Nb3VZn2C2 (P3m1, no. 156) was studied in PBEsol (remark: doubtful), where its phonon-limited resistivity at 300 K equals 75.0 μΩ cm.

CsRbKIrBr6 (F-43m, no. 216) was studied in PET-OMAD-S (machine-learned potential), where its bulk modulus equals 19 GPa.

TaNiAs (P63/mmc) was studied in PBEsol+DMFT, where its largest lasting moment of a d shell in the paramagnet equals 0.036 μB, its largest instantaneous moment of a d shell equals 0.957 μB and its mass enhancement of the quasiparticles equals 1.047.

Within PBEsol, Sc3GeTe2 (P-3m1, no. 164) is found to have a formation energy of -1.12 eV/atom.

Within N12, Zn2STe (P3m1, no. 156) (+3% [0001] uniaxial strain, lateral dimensions fixed) is found to have an energy relative to the unstrained cell of 6.873 meV/atom and a uniaxial stress, positive in tension of 3.381 GPa.

BeCu2PbTe4 (I-4, no. 82) was studied in r2SCAN, where its formation energy equals -0.20 eV/atom.

YCo2Ge2 (I4/mmm, no. 139) ((001) biaxial strain, ε = -1.5%) was studied in r2SCAN, where its density of states within about 0.2 eV of the Fermi level equals 0.420 states/eV per atom, its energy relative to the unstrained cell equals 5.412 meV/atom and its mean in-plane stress, positive in tension equals -3.966 GPa.

GaBNP (Pmc21, no. 26) (-2.4% [100] uniaxial strain) was studied in PET-MAD-S 1.6+D3(BJ) (machine-learned potential), where its volume equals 11.5 Å³/atom.

Within HSE06, ScKS2 (R-3m, no. 166) is found to have a volume of 23.1 Å³/atom. As measured, it has a volume of 22.76 Å³/atom (292 K, diffraction).

Within AM05, La2CoSi (R3m, no. 160) is found to have a density of states within about 0.2 eV of the Fermi level of 1.050 states/eV per atom and a mean Fermi velocity of 2.187 10⁵ m/s.

Within r2SCAN, trigonal silver dicyanamide (AgC2N3) (applied [0001]–[11-20] shear of +6.75%) is found to have a theoretical band gap of 3.57 eV.

Within PBEsol, BaTiMnP2O (Pmmm, no. 47) is found to have a bulk modulus of 80 GPa.